Calculations on Ga₃B₂As₄Sb (R3m) (+2% biaxial strain in the (0001) plane) with PET-OMAD-S (machine-learned potential) yield a cell volume per atom of 20 Å³ per atom.
With TPSS, we obtain for Li₂SnN₂ (P3̄m1) (+0.5% uniaxial strain along [0001]) a cell volume per atom of 10 Å³ per atom.
Calculations on Pt₃P (I4̄) with PET-OMat-S (machine-learned potential) yield a cell volume per atom of 16 Å³ per atom.
With rev-vdW-DF2, we obtain for AlMoGeN (P-6m2) (at 1.5 GPa) a cell volume per atom of 14 Å³ per atom.
With PET-OMat-S (machine-learned potential), we obtain for NaH₂N (I4̄) (at 2 GPa) a cell volume per atom of 11 Å³ per atom. As measured, NaH2N (Fddd) at ambient pressure has a volume of 11.79 Å³/atom (diffraction).
Calculations on Fe₂IrNi₅ (I4/mmm) with SevenNet-0 (machine-learned potential) yield a cell volume per atom of 12 Å³ per atom.
Calculations on InBSb₂ (P4̄m2) (-2% biaxial strain in the (001) plane) with DFT-r2SCAN yield a cell volume per atom of 25 Å³ per atom.
Calculations on WMo₃N₄ (P6̄m2) with PET-MAD-S 1.6 (machine-learned potential) yield a cell volume per atom of 10 Å³ per atom.
With PET-MAD-S 1.6 (machine-learned potential), we obtain for double perovskite cesium sodium scandium chloride a cell volume per atom of 29 Å³ per atom.
With EAM (force field), we obtain for TaW (Cmmm) a cell volume per atom of 17 Å³ per atom.
With EAM (force field), we obtain for FeCo3 (Pmm2) (+0.5% biaxial strain in the (001) plane) a cell volume per atom of 11 Å³ per atom.
Calculations on TaCrN₂ (P4/mmm) (+1.5% biaxial strain in the (001) plane) with DFT-PBEsol yield a cell volume per atom of 10 Å³ per atom.
Calculations on MnPdNi₆ (P4/mmm) with PET-OMat-S (machine-learned potential) yield a cell volume per atom of 12 Å³ per atom.
With MACE-MPA-0 (machine-learned potential), we obtain for Al2InGa3As6 (P31m) (-0.8% biaxial strain in the (0001) plane) a cell volume per atom of 24 Å³ per atom.
Calculations on Hf₂WMo₃N₆ (P3m1) with PET-MAD-S 1.6 (machine-learned potential) yield a cell volume per atom of 11 Å³ per atom.
Calculations on In₃AlGaAs₅ (Cm) (-0.5% uniaxial strain along [010]) with PET-MAD-S 1.6 (machine-learned potential) yield a cell volume per atom of 26 Å³ per atom.
With PET-OMAD-S (machine-learned potential), we obtain for TiSi (Cmmm) (-2.4% biaxial strain in the (100) plane) a cell volume per atom of 14 Å³ per atom.
With PET-MAD-S 1.6 (machine-learned potential), we obtain for KScHf₂O₆ (Amm2) (at 10 GPa) a cell volume per atom of 13 Å³ per atom.
With r2SCAN+rVV10, we obtain for Sn₂Ge₃Si₃ (Cm) (+0.8% uniaxial strain along [001]) a cell volume per atom of 24 Å³ per atom.
Calculations on Na₂CoSe₂O₈ (C2/c) with PBE+U yield a cell volume per atom of 14 Å³ per atom.
With MS2, we obtain for CsKCl₂ (R3̄m) a cell volume per atom of 37 Å³ per atom.
Calculations on CdMnSSe (P3m1) (spins alternating (0001) planes) with DFT-PBE yield a cell volume per atom of 26 Å³ per atom.
Calculations on La₂YAl₃O₉ (P3̄m1) (+0.8% uniaxial strain along [11-20]) with DFT-PBE yield a cell volume per atom of 11 Å³ per atom.
Calculations on SrMgMn₂O₅ (Pmmm) with DFT-PBEsol (remark: not the ground state) yield a cell volume per atom of 11 Å³ per atom.
Calculations on Ta₄WVC₆ (P3m1) with rev-vdW-DF2 yield a cell volume per atom of 11 Å³ per atom.
With DFT-PBE, we obtain for YLuAl₂O₆ (P3̄m1) a cell volume per atom of 12 Å³ per atom.
Calculations on TiNbO₄ (Cmmm) (+3% uniaxial strain along [001]) with PET-OMat-S (machine-learned potential) yield a cell volume per atom of 12 Å³ per atom.
Calculations on K₂FeTe₂O₆ (C2/m) with PBE+U yield a cell volume per atom of 18 Å³ per atom.
With DFT-PBEsol, we obtain for CuGaSSe (Cc) (at 2 GPa) a cell volume per atom of 19 Å³ per atom.
Calculations on spinel trigermanium tetranitride with DFT (LDA) yield a cell volume per atom of 10 Å³ per atom.
Calculations on NbNiSi (P4₂/mmc) with SevenNet-0 (machine-learned potential) yield a cell volume per atom of 16 Å³ per atom.
With DFT-PBE, we obtain for Li₄Cd₂PbSn (R3̄m) a cell volume per atom of 20 Å³ per atom.